formula	symmetry	system	functional	remark	calculated E_gap [eV]	experimental value
Ga4AlPSb4(100) slab	Imm2	6.4 Å film	DFT-HSE06	-	0.37	-
Hf2ZrCoCu2Al3(010) slab	Amm2	11.1 Å film	DFT-r2SCAN	-	0.00	-
La2IrRu2Ni	C2/m	-	DFT-PBEsol	-	0.00	-
Hf2Ti2N3(001) slab	C2/m	5.1 Å film	DFT-r2SCAN	-	0.00	-
HfTiMoNi	P4mm	-	DFT-HSE06	-	0.00	-
BaPt2GeBi	P21/m	(100) surface, 9.5 Å film	DFT-PBEsol	-	0.00	-
RbCrSe2(11-20) slab	R-3m	5.7 Å film	PBEsol+DMFT	-	0.00	-
Rh2B(001) slab	Pnnm	6.3 Å film	rev-vdW-DF2	-	0.00	-
LiAuS2	C2/m	(100) surface, 13.4 Å film	DFT-HSE06	doubtful: two programs disagree under PBEsol	1.16	-
YAgSn(10-10) slab	P63mc	8.1 Å film	DFT-HSE06	-	0.00	-
Rb2Pt3S4(110) slab	Fmmm	8.3 Å film	DFT-HSE06	-	0.00	-
Ba6Sr2Pd	Fm-3m	-	HISS	-	0.00	-
Au5Ag6Ga(001) slab	Immm	6.0 Å film	DFT-HSE06	-	0.00	-
Sn2BiSbSeS4	Cm	-	DFT-HSE06	-	0.22	-
Hf3N4(11-20) slab	R-3m	5.1 Å film	DFT-HSE06	-	1.42	bulk Hf3N4 (I-43d): band gap 2.05 eV (soft X-ray absorption and emission spectroscopy)
TaNi2Te3	P21/m	freestanding sheet, 2 layers	HISS	-	0.00	-
Sb2SeTe2	P2/m	freestanding sheet, 3 layers	HSE06+D3	-	0.62	bulk Sb2SeTe2 (alloy, R-3m): band gap 0.38 eV (4.2 K, infrared transmission)
Pd4AuIn(100) slab	C2/m	4.2 Å film	HISS	-	0.00	-
RuCrP2(010) slab	Pmc21	12.2 Å film	PBEsol+DMFT	-	0.00	-
Ca2SCl2	P-3m1	-	HISS	-	5.39	-
W3MoC4	-	film, in (100) orientation,, about 7 Å thick ({11-20} on the underlying hexagonal axes)	DFT-HSE06	-	0.00	-
Ni8Zr5Ti3	I4/mmm	-	DFT-PBEsol	-	0.00	-
Mg4Zn3(10-11) slab	P63/m	7.7 Å film	MVS	-	0.00	-
CoNi5(101) slab	P4/mmm	9.5 Å film	DFT-HSE06	-	0.00	-